trigonal Ta2SrO6 [#162] by DFT-r2SCAN => average volume per atom 14.5 Å^3/atom; vs experimental value: Ta2SrO6 (Pnma): volume 13.12 Å³/atom (diffraction)
monoclinic Zn2CdS3 [#9] by DFT-HSE06 => average volume per atom 21.6 Å^3/atom
rhombohedral YNaS2 [#166] by PET-OMAD-S (machine-learned potential) => average volume per atom 22.1 Å^3/atom; vs experimental value: volume 22.49 Å³/atom (302 K, diffraction)
monoclinic Sr3Ba3P3ICl2 [#8] by SG4 => average volume per atom 33.2 Å^3/atom
tetragonal InSnNi2 [#123] by SevenNet-l3i5 (machine-learned potential) => average volume per atom 15.9 Å^3/atom
zincblende GaP by GFN1-xTB (tight binding) => average volume per atom 22.5 Å^3/atom; vs experimental value: volume 20.24 Å³/atom (diffraction)
tetragonal Mg3BN3 [#123] by DFT-r2SCAN => average volume per atom 10.7 Å^3/atom; vs experimental value: Mg3BN3 (P63/mmc): volume 12.46 Å³/atom (diffraction)
cubic ordered Mg1.75Zn0.25Si [#215] by SCAN => average volume per atom 20.4 Å^3/atom
Rh4CuAl5 [P4/mmm] by PET-OMat-S (machine-learned potential) => average volume per atom 13.5 Å^3/atom
TeSe2 [R-3m], +1.5% uniaxial strain along [1-100] by PET-OMAD-S+D3(BJ) (machine-learned potential) => average volume per atom 24.8 Å^3/atom
monoclinic ordered K0.5Na1.5HOCl [#6] by MACE-MPA-0 (machine-learned potential) => average volume per atom 17.5 Å^3/atom
monoclinic SnSe [#11] by r²SCAN+rVV10 => average volume per atom 26.8 Å^3/atom; vs experimental value: SnSe (Fm-3m): volume 27.27 Å³/atom (diffraction)